Simulation summary

| crystal | symmetry | system | measured | theory | remark | result |
|---|---|---|---|---|---|---|
| Mo2Nb3N5 | P-6m2, #187 | - | - | PET-OMat-S (machine-learned potential) | - | elastic modulus C44 150.8 GPa; Voigt-Reuss-Hill Poisson ratio ν_VRH 0.270; polycrystalline longitudinal sound velocity 8.169 km/s; polycrystalline transverse sound velocity 4.586 km/s; Debye temperature (elastic) 688.8 K |
| Rh2CdIn | P4/mmm, #123 | - | - | r²SCAN | - | mean atomic volume 16 Å³ per atom |
| Rb2PdF2IBr | Pm, #6 | - | - | HSE06 | - | calculated band-gap energy 1.9 eV |
| Cu3Ni3Sn2 | Fmmm, #69 | +3% biaxial strain in the (100) plane | - | GGA-PBEsol | - | lowest zone-center optical phonon frequency (negative if imaginary) 19.99 cm-1 |
| ScHfN2 | P63/mmc, #194 | - | - | r²SCAN | - | phonon-limited in-plane resistivity ρ_ab at room temperature 26.57 uOhm cm; phonon-limited electrical resistivity ρ_c at room temperature 13.27 uOhm cm; λ_e-ph 0.469; electron MFP at room temperature 6.843 nm |
| ordered In0.5Al0.5N | P3m1, #156 | - | In0.5Al0.5N (alloy, wurtzite, P63mc): optical gap = 2.56 eV (film, sputtered on sapphire, degenerate n-type 10^20-10^21 cm-3, Burstein-Moss shifted) | GW (G0W0 from PBE) | - | calculated band-gap energy 1.9 eV |
| Rb2TeCl6 | I4/m, #87 | - | Rb2TeCl6 (Fm-3m): optical gap = 2.38 eV (300 K, diffuse reflectance) | HSE06 | - | calculated band-gap energy 3.3 eV |
| Y4ZrAl5 | P4/mmm, #123 | - | - | GGA-PBEsol | - | mean atomic volume 22 Å³ per atom |
| HIrS2 | P3m1, #156 | - | - | PET-OMat-S (machine-learned potential) | without LO-TO splitting | highest Γ-point phonon frequency 2402 cm-1 |
| LiCuS | P63/mmc | - | - | HSE03 | - | mean atomic volume 15 Å³ per atom |
| BaPtAl2 | R-3m, #166 | - | - | HSE06 | - | average DOS within approximately ±0.2 eV of the Fermi level 0.628 states/eV per atom; Fermi velocity averaged over the Fermi surface 5.009 10⁵ m/s |
| CaNi2SiAs | I4mm, #107 | - | - | PET-OMat-S (machine-learned potential) | - | arithmetic mean of the Voigt and Reuss shear moduli 50.71 GPa; polycrystalline Young's modulus (Hill) 129.7 GPa; elastic modulus C11 180.3 GPa; elastic modulus C12 39.99 GPa; elastic modulus C13 68.94 GPa; elastic modulus C33 165.1 GPa |
| W2MnS4Se2 | P3m1, #156 | - | - | HSE12 | not the ground state | net magnetization 0.3 μB/atom |
| CdAl2O4 | P-42m, #111 | - | - | HSE06 | - | calculated lowest direct bandgap 4.206 eV |
| LuCoIn5 | P4/mmm, #123 | - | - | r2SCAN+rVV10 | - | mean atomic volume 21 Å³ per atom |
| La4IrZn3 | P4/mmm, #123 | - | - | r²SCAN | - | enthalpy of formation -0.4 eV per atom |